cyanospinel K2Zn(CN)4 by revPBE+D3 -> V/N 23 A^3/atom [measured: volume 22.41 Å³/atom (diffraction)]
clinopyroxene LiCrGe2O6 [P21/c] by vdW-DF2 -> B_0 93 GPa